DFT results

51R-carborundum by PET-OMAD-S (machine-learned potential) -> formation energy per atom -0.27 eV atom⁻¹ [experimental value: SiC (F-43m): formation enthalpy = -73.1 kJ/mol (give or take 0.033, at 298 K)]